Simulation summary

## MgY₂Sc in P4/mmm, No. 123
HSE06 results
mean atomic volume: 28.9 Å^3/atom

## RbNaO₆ in C2/m, No. 12
r²SCAN results
mean atomic volume: 15.1 Å^3/atom

## MnOsSi4 in P4/mmm
HSE06 results
mean atomic volume: 13.5 Å^3/atom

## GeSiO₄ in I-4, No. 82
HSE06 results
mean atomic volume: 15.8 Å^3/atom

## In₂AlGaS₂Te₂ in Pm, No. 6
vdW-DF3-opt1 results
mean atomic volume: 25.6 Å^3/atom

## K2CdSiS3Te in Cm
PET-MAD-S 1.6 (machine-learned potential) results
mean atomic volume: 28.7 Å^3/atom

## MgPbGeO₄ in Pmc2₁, No. 26
PBEsol results
mean atomic volume: 12.9 Å^3/atom

## NbMoSi₄C₆ in Pmm2, No. 25
MS1 results
mean atomic volume: 11.4 Å^3/atom

## Cu₂Bi₂O₂SSe in P4mm, No. 99, under uniaxial strain of +2.4% in the [001] direction
MACE-MPA-0+D3(BJ) (machine-learned potential) results
mean atomic volume: 16.5 Å^3/atom

## WSbO₄ in Pnc2, No. 30
HSE12s results
mean atomic volume: 15.3 Å^3/atom

## CsYCdBr₆ in P312, No. 149
optB86b-vdW results
remark: doubtful: it relaxed to a cell whose proportions differ from the given one's by over 8%
mean atomic volume: 38.7 Å^3/atom

## wurtzite GaN in P63mc
Tersoff (force field) results
mean atomic volume: 11.4 Å^3/atom
measured: volume 11.52 Å³/atom (diffraction)

## CaMg₂Cu₃ in P4/mmm, No. 123
PET-OMat-S (machine-learned potential) results
mean atomic volume: 17.7 Å^3/atom

## TiPd2 in I4/mmm, -3% uniaxial strain along [001]
PBEsol results
mean atomic volume: 14.8 Å^3/atom

## BaSr₃Zn₂ in P4mm, No. 99
HSE06 results
mean atomic volume: 40.3 Å^3/atom

## NbBSe in R-3m, No. 166, under uniaxial strain of -0.75% in the [1-100] direction
r2SCAN+D3(BJ) results
mean atomic volume: 14.9 Å^3/atom

## Bi₂As₂STe₅ in R3m, No. 160
r2SCAN+rVV10 results
mean atomic volume: 29.9 Å^3/atom

## BAlAs2 in Pmm2, +1.5% biaxial strain in the (001) plane
PET-OMat-S+D3(BJ) (machine-learned potential) results
mean atomic volume: 18.1 Å^3/atom

## SrCa₅S₂Se₄ in C2/m, No. 12
r²SCAN results
mean atomic volume: 25.9 Å^3/atom

## AlZn₃ in R-3m, No. 166
PET-OMat-S (machine-learned potential) results
mean atomic volume: 15.6 Å^3/atom

## KNaTl₂Br₄ in P2/m, No. 10
PBEsol results
mean atomic volume: 33.1 Å^3/atom

## Y₃O₄I in P4/mmm, No. 123
MACE-MPA-0 (machine-learned potential) results
mean atomic volume: 18.4 Å^3/atom

## Rb₄AuHCl₂ in P2/m, No. 10
r2SCAN+D3(BJ)-ATM results
mean atomic volume: 35.4 Å^3/atom

## CaCoAuGe2 in F222
PET-OMat-S (machine-learned potential) results
mean atomic volume: 18.8 Å^3/atom

## P₄Se₃ in Pnma, No. 62
r2SCAN+D3(BJ) results
mean atomic volume: 26.5 Å^3/atom

## In₂AlGaSe₆ in P1, No. 1, at a pressure of 8 GPa
PET-OMAD-S+D3(BJ) (machine-learned potential) results
mean atomic volume: 21.5 Å^3/atom

## BaSrAg₂S₂Se in Cm, No. 8
PET-OMat-S+D3(BJ) (machine-learned potential) results
mean atomic volume: 26.3 Å^3/atom

## Cs₂Na₂OAt₂ in I4/mmm, No. 139
HSE06 results
mean atomic volume: 37.7 Å^3/atom

## Ca2Cu2AsBi in Amm2
HSE06 results
mean atomic volume: 22.7 Å^3/atom

## Hf₂SnSe₆ in P-3m1, No. 164, biaxial ε_∥ = +1.5%, (0001) plane
optB88-vdW results
mean atomic volume: 26.6 Å^3/atom

## AgGa in P-6m2
PBEsol results
mean atomic volume: 16.5 Å^3/atom
measured: AgGa (Pm-3m): volume 15.94 Å³/atom (diffraction)

## CsYHgBr₆ in P312, No. 149, at a pressure of 1 GPa
LDA results
mean atomic volume: 34.0 Å^3/atom